Computed values

Experiment gives Pb (Fm-3m) a volume of 30.32 Å³/atom (diffraction). Calculations on Pb in Im-3m with DFT-PBEsol yield a volume of 29.9 A^3/atom.

Experimentally, SnO2 (P42/mnm) has a volume of 11.92 Å³/atom (diffraction). Calculations on SnO2 in Cc with DFT-PBE yield a volume of 23.0 A^3/atom.

Calculations on InNaO in P4/mmm (+1.5% biaxial strain in the (001) plane) with DFT-PBE yield a volume of 18.0 A^3/atom.

Measurements on C (Fd-3m) at ambient pressure find a volume of 5.67 Å³/atom (323 K, diffraction). With DFT-PBE, we obtain for BC8 C (at 2.5 GPa) a volume of 5.6 A^3/atom.

Calculations on Rb4CuAsBr3 in P-6m2 with PET-OMat-S (machine-learned potential) yield a volume of 43.8 A^3/atom.

Calculations on hexagonal NbB2 with DFT-PBEsol yield a volume of 9.1 A^3/atom.

With SevenNet-l3i5 (machine-learned potential), we obtain for TiTaNbSi6 in P2 a volume of 14.6 A^3/atom.

As measured, BaMg2Bi2 (P-3m1) has a volume of 33.63 Å³/atom (diffraction). With DFT-PBEsol, we obtain for BaMg2Bi2 in P-3m1 a volume of 33.3 A^3/atom.

In the lab, NaOH (P21/m) shows a volume of 10.98 Å³/atom (diffraction). Calculations on NaOH in R3m with SevenNet-0 (machine-learned potential) yield a volume of 10.5 A^3/atom.

With GFN1-xTB (tight binding), we obtain for Nb2Se5 in I4/mmm (at 2 GPa) (remark: doubtful: it relaxed to a cell whose proportions differ from the given one's by over 8%) a volume of 35.9 A^3/atom.

Calculations on WRu in P4/mmm with PET-MAD-S 1.6 (machine-learned potential) yield a volume of 14.8 A^3/atom.

Calculations on SnSi7 in R3 (-4.5% biaxial strain in the (11-20) plane) with GFN1-xTB (tight binding) yield a volume of 19.5 A^3/atom.

With MACE-MPA-0 (machine-learned potential), we obtain for KLiH2Se2 in P-4m2 a volume of 24.4 A^3/atom.

In the lab, LiPdGa2 (Fm-3m) shows a volume of 13.87 Å³/atom (diffraction). Calculations on LiPdGa2 in Fm-3m with DFT-PBEsol yield a volume of 14.1 A^3/atom.

With PET-MAD-S 1.6 (machine-learned potential), we obtain for ZrHf7Si8 in Pmmm a volume of 17.7 A^3/atom.

With RPBE, we obtain for KSc2TaO6 in P4mm a volume of 13.7 A^3/atom.